Calculated properties

Calculations on HfZr₂Se₃Te₃ (space group P3m1) (at 3 GPa) with HSEsol yield a density of states within about 0.2 eV of the Fermi level of 0.157 states/eV per atom.
With PBEsol, we obtain for ordered Ta₀.₅Nb₀.₅Co₃ (space group P4/mmm) a lowest optical phonon at the zone centre (negative if imaginary) of 140.9 cm⁻¹, a resistivity from phonons at 300 K (in the basal plane) of 11.03 μΩ cm, a resistivity from phonons at 300 K (along c) of 11.72 μΩ cm, an electron-phonon coupling constant λ of 0.184 and an electrons' mean free path at 300 K of 9.807 nm.
With Stillinger-Weber (force field), we obtain for Cd3SSeTe (space group Imm2) (remark: without LO-TO splitting) a highest zone-center phonon frequency of 363 cm⁻¹.
With HSE06+D3(BJ), we obtain for Mo₃SnS₇Te (space group P3m1) (+1% uniaxial strain along [1-100], other dimensions held) a density of states within about 0.4 eV of the Fermi level of 0.057 states/eV per atom, an energy relative to the unstrained cell of 1.248 meV/atom and a uniaxial stress, positive in tension of 2.153 GPa.
With mTASK, we obtain for BaInGeH (space group P3m1) a hole mass (harmonic mean over directions) of 0.102 m_e.
With r2SCAN, we obtain for HfPb (space group Cmcm) (remark: without LO-TO splitting) a highest zone-center phonon frequency of 149 cm⁻¹.
With PBEsol, we obtain for TiOsIrAl (space group F4̄3m) a volume of 13.9 Å³ per atom.
With SevenNet-l3i5 (machine-learned potential), we obtain for Ba₄SbTe₂I (space group I4/mmm) a formation energy of -1.63 eV per atom.
With r2SCAN+rVV10, we obtain for TiZrSnSe₆ (space group R3) (remark: without LO-TO splitting) a highest zone-center phonon frequency of 268 cm⁻¹.
Calculations on FePdAl₂ (space group P4/mmm) with HSE06 yield a bulk modulus of 185 GPa.
Calculations on Mg₂Sc₂Ni (space group Fmmm) with LDA yield a density of states within about 0.4 eV of the Fermi level of 0.710 states/eV per atom.
Calculations on PtTiTe₃S (space group P3m1) with rVV10 yield an elastic constant C13 of 25.75 GPa, an elastic constant C33 of 37.89 GPa, an elastic constant C44 of 14.29 GPa, a largest spin moment on one atom of 0.228 μB and a Poisson's ratio (Hill average) of 0.299.
With TM, we obtain for caesium hexafluorotantalate (space group Fm3̄m) (remark: doubtful) a mean electron effective mass of 7.52 electron masses.
Calculations on ordered Sr₀.₅Ca₀.₅Ge (space group Amm2) with SOGGA yield a density of states within about 0.4 eV of the Fermi level of 0.421 states/eV per atom and an energy of mixing from SrGe and CaGe in the Cmcm structure of 10.52 meV/atom.
With GFN1-xTB (tight binding), we obtain for ordered Si₀.₅Ge₀.₁Sn₀.₄ (space group I4̄m2) (at 8 GPa) (remark: without LO-TO splitting) a highest zone-center phonon frequency of 420 cm⁻¹.
With r2SCAN, we obtain for LiCa₄Al₃N₆ (space group Im3̄m) a lowest optical phonon at the zone centre (negative if imaginary) of -134.2 cm⁻¹.
Calculations on ordered PbGe₀.₄Si₀.₆ (space group Imm2) (on the lattice of Sn5Ge2Si3) with r2SCAN yield a density of states within about 0.2 eV of the Fermi level of 0.184 states/eV per atom.
With HSE06, we obtain for CdAc₂O₄ (space group I4/mmm) (on the lattice of MgAc2O4) (remark: doubtful) a calculated smallest direct gap of 3.139 eV.
Calculations on MnFe2 (space group Cmcm) (+2.4% biaxial strain in the (100) plane) with HSE06 yield a volume of 10.1 Å³ per atom.
With vdW-DF-cx, we obtain for InGa₂ (space group I4₁/amd) a density of states within about 0.4 eV of the Fermi level of 0.429 states/eV per atom.
With PET-OMat-S (machine-learned potential), we obtain for Rb₂VBr₄I₂ (space group C2/m) a formation energy of -1.26 eV per atom.
With HSE06+D3(BJ), we obtain for ZrS2 (space group R-3m) a volume of 21.6 Å³ per atom.
Calculations on LiAuAl2S4 (space group I-4) with PBEsol yield an elastic Debye temperature of 275.2 K.
With HSE06, we obtain for Cd3MgS2Te2 (space group R3m) a volume of 29.6 Å³ per atom.
Calculations on BaAl₂GaSi (space group I4mm) with PBEsol yield a lattice constant a of 4.452 Å, a lattice constant c of 10.73 Å, a density of 4.516 g/cm³ and a mean distance to the nearest neighbour of 2.768 Å.
Calculations on KO₃At (space group R3c) with LDA (remark: doubtful) yield a volume of 15.7 Å³ per atom.
In experiments on unstrained BaHgSe2 (Pmc21), the volume is 30.76 Å³/atom (153 K, diffraction). With r2SCAN, we obtain for BaHgSe2 (space group Amm2) (+2% uniaxial strain along [100]) a volume of 32.2 Å³ per atom.
Calculations on ordered Mg₀.₅Hg₁.₅La (space group P4/mmm) with LDA yield a volume of 24.2 Å³ per atom.
With HSE06+BSE, we obtain for ordered Mg₀.₄Zn₀.₆O (space group I4̄m2) a binding energy of the lowest direct exciton of 0.465 eV, an energy of the lowest bright exciton of 2.661 eV and a refractive index at 589 nm with excitons of 2.045.
With LAK, we obtain for ordered MgTe₀.₂₅S₀.₅Se₀.₂₅ (space group Pmm2) a formation energy of -1.41 eV per atom.
Calculations on Al₆Si₅ (space group R3̄c) with PET-MAD-S 1.6 (machine-learned potential) (remark: without LO-TO splitting) yield a highest zone-center phonon frequency of 431 cm⁻¹.
Calculations on stannite Cu2ZnGeSe4 (space group I-42m) (-2% biaxial strain in the (001) plane) with PBEsol (remark: without LO-TO splitting) yield a highest zone-center phonon frequency of 267 cm⁻¹.